Al$_{2}$Pt$_{2}$Ir (P$\bar{3}$m1, trigonal) (under 10 GPa) was studied in WC, where its cell volume per atom equals 14.5 Å³/atom. Within HSE06, MoBiN$_{3}$ (Cmcm, orthorhombic) ((001) biaxial strain, ε = -1%) is found to have a cell volume per atom of 14.3 Å³/atom. BeCsAs (P$\bar{6}$m2, hexagonal) was studied in MS2, where its cell volume per atom equals 26.2 Å³/atom. Al$_{2}$GaInN$_{4}$ (I$\bar{4}$2m, tetragonal) ((001) biaxial strain, ε = -2.4%) was studied in PBEsol, where its cell volume per atom equals 11.5 Å³/atom. Within PBEsol, Al$_{6}$PAs$_{2}$Sb$_{3}$ (P3m1, trigonal) is found to have a cell volume per atom of 25.6 Å³/atom. AlB2-type HfB$_{2}$ ((10$\bar{1}$0) biaxial strain, ε = +2.25%) was studied in OFR2, where its cell volume per atom equals 10.2 Å³/atom. As measured, unstrained HfB2 (P6/mmm) has a volume of 9.90 Å³/atom (diffraction). Within HSE06, Ti2Ru3IrAl2 (I-4m2) is found to have a cell volume per atom of 13.7 Å³/atom. Within SOGGA, CoNiZn2 (P4/mmm) is found to have a cell volume per atom of 11.3 Å³/atom. Within PBEsol, Al6As5Sb (P3m1) (remark: doubtful: two programs disagree under PBEsol) is found to have a cell volume per atom of 23.8 Å³/atom. Within GFN1-xTB (tight binding), TiO$_{2}$ (Pna2$_{1}$, orthorhombic) (uniaxial strain ε = +2% along [010]) is found to have a cell volume per atom of 21.3 Å³/atom. Experiment gives unstrained TiO2 (P42/mnm) a volume of 10.41 Å³/atom (diffraction). Within PBEsol, AlIn$_{2}$As$_{2}$P (Cm, monoclinic) is found to have a cell volume per atom of 25.3 Å³/atom. CoLaO$_{3}$ (Imma, orthorhombic) was studied in HSE06, where its cell volume per atom equals 10.9 Å³/atom. Experiment gives CoLaO3 (Pm-3m) a volume of 11.15 Å³/atom (diffraction). HgCu$_{2}$SiSe$_{4}$ (I$\bar{4}$2m, tetragonal) ((001) biaxial strain, ε = -3%) was studied in OFR2, where its cell volume per atom equals 21.7 Å³/atom. Within PET-OMat-S (machine-learned potential), ordered TiSi$_{0.5}$Ge$_{0.5}$ (Cmmm, orthorhombic) is found to have a cell volume per atom of 15.4 Å³/atom. Ag$_{2}$LiPd$_{3}$Sc$_{6}$ (Immm, orthorhombic) was studied in r2SCAN, where its cell volume per atom equals 18.7 Å³/atom. Within HSE06, Sn$_{2}$Pb$_{2}$Se$_{2}$TeS (Cm, monoclinic) (uniaxial strain ε = -0.8% along [010]) is found to have a cell volume per atom of 29.1 Å³/atom. Within PBEsol, Mg3Hf2ZrO9 (Cmmm) is found to have a cell volume per atom of 13.6 Å³/atom. Within PET-OMat-S+D3(BJ) (machine-learned potential), ordered In$_{0.5}$Ga$_{0.5}$Te (P3m1, trigonal) ((0001) biaxial strain, ε = -1.2%) is found to have a cell volume per atom of 31.9 Å³/atom. ordered Sr$_{0.5}$Ca$_{0.5}$Te (R$\bar{3}$m, rhombohedral) was studied in PBEsol, where its cell volume per atom equals 33.6 Å³/atom. Within BLYP, Al$_{2}$Sr$_{3}$O$_{6}$ (I4/mmm, tetragonal) (under 6 GPa) is found to have a cell volume per atom of 13.0 Å³/atom. Within r2SCAN, Fe$_{4}$TiMg (F$\bar{4}$3m, cubic) (remark: doubtful) is found to have a cell volume per atom of 13.6 Å³/atom. Within r2SCAN, Ga$_{3}$AlBa$_{2}$Te$_{8}$ (P$\bar{4}$2m, tetragonal) is found to have a cell volume per atom of 35.8 Å³/atom. Cu$_{2}$GeSSe$_{2}$ (Cmc2$_{1}$, orthorhombic) ((010) biaxial strain, ε = +2.4%) was studied in vdW-DF-C09, where its cell volume per atom equals 21.4 Å³/atom. Within SevenNet-0 (machine-learned potential), PbF$_{4}$ (I4$_{1}$/amd, tetragonal) (remark: doubtful: it relaxed to a cell whose proportions differ from the given one's by over 8%) is found to have a cell volume per atom of 14.8 Å³/atom. In experiments on PbF4 (I4/mmm), the volume is 14.48 Å³/atom (diffraction).